Simulation summary

| formula | space group | system | functional | average volume per atom [Å³/atom] | experimental value |
|---|---|---|---|---|---|
| rhombohedral Pd3InSn2Sb6 | #148 | - | BEEF-vdW | 26.1 | - |
| ZrNb2Si3Ge3 | C2 | - | r2SCAN+SOC | 16.0 | - |
| rhombohedral RbKCl2F12 | #148 | (11-20) plane strained biaxially by -1% | PET-OMat-S (machine-learned potential) | 15.9 | - |
| triclinic C6H6In2F2Se4 | #2 | pressurized to 1 GPa | r2SCAN+D3(BJ)-ATM+SOC | 15.5 | - |
| hexagonal Ba5Ga5Al | #187 | - | r²SCAN | 31.7 | - |
| double perovskite Ba2NiMoO6 | - | - | MACE-MPA-0 (machine-learned potential) | 13.7 | volume 13.03 Å³/atom (diffraction) |
| antifluorite potassium chlorostannate | - | -1.5% uniaxial strain parallel to [110] | PBEsol | 26.9 | unstrained K2SnCl6 (Fm-3m): volume 27.64 Å³/atom (diffraction) |
| rhombohedral gallium monosulfide (GaS) | #166 | - | r2SCAN+D3(BJ) | 21.5 | GaS (P63/mmc): volume 21.57 Å³/atom (diffraction) |
| tetragonal cadmium diarsenide (CdAs2) | #98 | (110) plane strained biaxially by +1% | SevenNet-l3i5+D3(BJ) (machine-learned potential) | 25.1 | - |
| 15R-zinc monosulfide | - | - | r²SCAN | 19.6 | volume 19.85 Å³/atom (15-layer polytype, diffraction) |
| trigonal HfTi3Sn2 | #164 | ordered P-3m1 structure with 43% unlike-atom pairs | PBEsol | 18.6 | - |
| tetragonal Ga3Al2As5 | #119 | - | PET-MAD-S 1.6 (machine-learned potential) | 22.9 | - |
| trigonal CoCu | #156 | pressurized to 2 GPa | PBEsol | 10.7 | - |
| orthorhombic MoRu3 | #25 | -1% uniaxial strain parallel to [010] | PET-OMat-S (machine-learned potential) | 14.2 | - |
| monoclinic Co3AuIn5Sn3 | #8 | - | r²SCAN | 20.4 | - |
| orthorhombic Zr2CoNi3Ge3 | #38 | (001) plane strained biaxially by +2% | r²SCAN | 14.5 | - |